Calculated properties

compound, symmetry, case, theory, remark, result, lab value
ZnPd3Al2, P4/mmm, in the Mg2Pd3Zn lattice, PBEsol, -, computed band gap 0.0 eV, -
FeMnSi8, Cmmm, -, HSE12s, doubtful: the cell isn't fully relaxed, computed band gap 0.0 eV, -
OsSrLi2O6, Fm-3m, -, r2SCAN, -, formation energy per atom -1.5 eV atom⁻¹, -
Y2ZnF8, C2/m, -, SevenNet-0 (machine-learned potential), -, formation energy per atom -3.6 eV atom⁻¹, -
SrMg2S3, P-3m1, -, OFR2, -, electron effective mass 0.48 m_0, -
GaPt2Sc, P63/mmc, -, HSE06, -, bulk modulus K 162 GPa, -
Cs3AsS3, R3m, -, r2SCAN, doubtful, directional harmonic mean hole mass ⟨1/m_h*⟩⁻¹ 2.342 m_0, -
UAg2O4, I4/mmm, -, BLYP, -, electron effective mass 0.46 m_0, -
AgMgBa, P4/nmm, -, r2SCAN, "doubtful: the average over energy may be far from the value at the Fermi level itself, and can even change the other way", density of electronic states g(E) within roughly 0.2 eV on either side of the Fermi level 0.788 states/eV per atom, -
CdCN2, R-3m, -, r2SCAN, without LO-TO splitting, maximum zone-center phonon frequency (no LO-TO splitting) 2074 cm⁻¹, -
ScGaAlN3, Imm2, -0.75% uniaxial strain along [010], revPBE0, -, computed band gap 3.7 eV, -
PdNi2Ir3Sc6, Cmmm, -, LDA, doubtful: it includes the strain energy of another functional's geometry, excess enthalpy over a mechanical mixture of P4/mmm Sc2IrPd and P4/mmm Sc2IrNi 6.619 meV/atom, -
TaCu3S3Te, R3m, +1.12% shear deformation between [0001] and [1-100], HSE06, -, computed band gap 2.5 eV, -
In2LaCs3S6, Cm, -, HSE06, -, electron effective mass 0.31 m_0, -
SrBa2O3, Immm, -, HSE06+BSE, -, index of refraction at 589 nm (excitons included) 2.029, -
TiSrSb, I4/mmm, in the SrScSb lattice, r2SCAN, without LO-TO splitting, maximum zone-center phonon frequency (no LO-TO splitting) 187 cm⁻¹, -
MgCaSi3, Pmn21, -, PBEsol, -, V/N 22 Å^3/atom, -
Zn2SSe, P-4m2, -, MACE-MPA-0 (machine-learned potential), -, lowest optical phonon frequency at Γ (imaginary shown as negative) 60.70 cm⁻¹, -
Be4SO3, Amm2, +1% biaxial strain parallel to (001), r2SCAN, -, static relative permittivity 9, -
PtZrSTeSe2, Cm, -, r2SCAN, doubtful: it includes the strain energy of another functional's geometry, formation energy per atom -0.9 eV atom⁻¹, -
Sr2AgO2Cl, R-3m, -, PET-MAD-S 1.6 (machine-learned potential), -, "lowest optical phonon frequency at Γ (imaginary shown as negative) 54.31 cm⁻¹; lattice thermal conductivity at 300 K, averaged over x, y and z 4.485 W m⁻¹ K⁻¹; phonon thermal conductivity perpendicular to the c-axis at 300 K 4.938 W m⁻¹ K⁻¹; lattice contribution to the c-axis thermal conductivity at 300 K 3.577 W m⁻¹ K⁻¹; mean κ_lat of the monoisotopic crystal at T = 300 K 4.536 W m⁻¹ K⁻¹", -
Al5AgMoNb, Pmm2, -, rMS-RPBEl, -, V/N 16 Å^3/atom, -
BiZnHf, I4/mmm, in the TiZnBi lattice, HSE06, -, density of electronic states g(E) within roughly 0.2 eV on either side of the Fermi level 0.349 states/eV per atom, -
Hf2Y, R-3m, -, HSE06, -, V/N 26 Å^3/atom, -
tilasite (MgCaAsO4F), -, external pressure of 12 GPa, HSE06, -, computed E_g (direct) 6.898 eV, -
AlGa3NAs3, P3m1, -, LDA, doubtful: it includes the strain energy of another functional's geometry, formation energy per atom -0.2 eV atom⁻¹, -
2H-Si, -, +3% biaxial strain parallel to (10-10), LDA, doubtful: the gap is so narrow that the bands may be crossed or inverted, computed E_g (direct) 0.781 eV, "Si (Fd-3m): smallest direct gap = 3.29 eV (at 300 K, by electroreflectance, on a single crystal)"
SrPd2P2, I4/mmm, -, r2SCAN, -, V/N 18 Å^3/atom, volume = 17.48 Å³/atom (diffraction)
HgCd2ZnS4, P-42m, -, HSE06, -, formation energy per atom -0.7 eV atom⁻¹, -
Ga3InPSb3, P3m1, in the InGa3PAs3 lattice, MS-B86bl, -, density of electronic states g(E) within roughly 0.2 eV on either side of the Fermi level 0.125 states/eV per atom, -
SnKAs, P3m1, -, r2SCAN, -, ρ 4.043 g cm⁻³; average nearest-neighbour interatomic distance 2.918 Å; cell length a 4.131 Å; length of lattice vector c 6.469 Å; average distance from the K site to its 3 nearest neighbors 3.296 Å, -
Ru2CaSiP, I4mm, in the SrRu2SiP lattice, revTPSS, -, density of electronic states g(E) within roughly 0.2 eV on either side of the Fermi level 0.507 states/eV per atom, -